DFT results

[DD-PBE0] SnNb2O6 (space group C2/c), -4.5% biaxial strain in the (001) plane: theoretical electronic band gap = 2.52 eV [experimental value: unstrained SnNb2O6 (C2/c): band gap = 2.3 eV]
[DFT (LDA)] rhombohedral aluminum carbide: theoretical electronic band gap = 1.40 eV [experimental value: band gap = 3.0 eV (approximate value)]
[GW (G0W0 from PBEsol)] Ag2InAlS2Se2 (space group P1): theoretical electronic band gap = 1.70 eV
[DFT-HSE06] Zr4C2SbTe (space group P-6m2): theoretical electronic band gap = 0.00 eV
[DFT-HSE06] Li2Cd2BrCl5 (space group No. 1): theoretical electronic band gap = 4.18 eV
[RS-DDH] zinc-blende ZnTe: theoretical electronic band gap = 2.03 eV [experimental value: band gap = 2.39 eV (2 K)]
[HISS] Sr2Pd (space group No. 140): theoretical electronic band gap = 0.00 eV
[r2SCAN+D3(BJ)+SOC] Ru2Cu (space group No. 155): theoretical electronic band gap = 0.00 eV
[DD-RSH-CAM] BaCu2HfS4 (space group No. 23), -2.4% uniaxial strain along [100]: theoretical electronic band gap = 3.10 eV
[DFT-HSE06] B19 MoIr (space group No. 51), +1% biaxial strain in the (001) plane: theoretical electronic band gap = 0.00 eV [experimental value: unstrained MoIr (Pmma): band gap = 0 eV (a metal, no gap)]
[DFT-PBEsol] CdGeN2 (cadmium germanium nitride) (space group No. 122): theoretical electronic band gap = 0.82 eV
[HISS+SOC] HfPtGa (space group No. 194) (remark: doubtful: it relaxed to a cell whose proportions differ from the given one's by over 8%): theoretical electronic band gap = 0.00 eV
[DFT-HSE06] TaNb2W3 (space group No. 10): theoretical electronic band gap = 0.00 eV
[sX-LDA] Pb2Sb2O4BrCl (space group No. 38), -1.6% uniaxial strain along [001]: theoretical electronic band gap = 2.46 eV
[DFT-HSE06] Ca2TaNO3 (space group Cmcm): theoretical electronic band gap = 2.03 eV
[DSH] Li3TaO4 (lithium orthotantalate) (space group No. 121): theoretical electronic band gap = 8.98 eV [experimental value: Li3TaO4 (alloy, Fm-3m): band gap = 4.65 eV]
[HSEsol] Cu3Pt (space group No. 25): theoretical electronic band gap = 0.00 eV [experimental value: Cu3Pt (disordered fcc (A1), Fm-3m): band gap = 0 eV (metallic, no gap)]
[rSCAN] Be4Te3O (space group No. 215): theoretical electronic band gap = 0.17 eV
[DFT-HSE06] KNaPb2Br6 (space group No. 146), +2.4% uniaxial strain along [1-100]: theoretical electronic band gap = 3.50 eV
[DFT-HSE06] alpha-LaS2 (space group P21/c): theoretical electronic band gap = 1.33 eV
[DFT-HSE06] ZrTi2NbN4 (space group No. 160), on the lattice of ZrTi2VN4: theoretical electronic band gap = 0.00 eV
[HSEsol] CsKS2 (space group No. 44): theoretical electronic band gap = 2.75 eV
[HSEsol] PbHg2Zn2Se5 (space group No. 119): theoretical electronic band gap = 1.16 eV
[DFT (LDA)] Hf2ZrVN4 (space group Pmmm), on the lattice of Hf2ZrTiN4: theoretical electronic band gap = 0.00 eV
[DFT-PBEsol] SnGeSi2O8 (space group No. 12): theoretical electronic band gap = 2.56 eV
[GFN1-xTB (tight binding)] beta-silicon nitride (space group No. 176), +0.5% biaxial strain in the (0001) plane: theoretical electronic band gap = 4.74 eV [experimental value: unstrained Si3N4 (amorphous): band gap = 5.0 eV (approximate value)]
[DFT-HSE06] KNaGa2Si2 (space group No. 99), on the lattice of KNaAl2Si2: theoretical electronic band gap = 0.00 eV
[DFT-HSE06] HfZrIn (space group No. 129): theoretical electronic band gap = 0.00 eV
[DFT-HSE06] Hf2ZrS4Te2 (space group No. 156): theoretical electronic band gap = 0.00 eV
[DFT-HSE06] NbPt3 (space group P4/mmm): theoretical electronic band gap = 0.00 eV
[DFT-HSE06] Cd5Cu (space group No. 164), on the lattice of Ag5Cu: theoretical electronic band gap = 0.00 eV
[DFT-r2SCAN] TiAu5 (space group No. 65), at 10 GPa: theoretical electronic band gap = 0.00 eV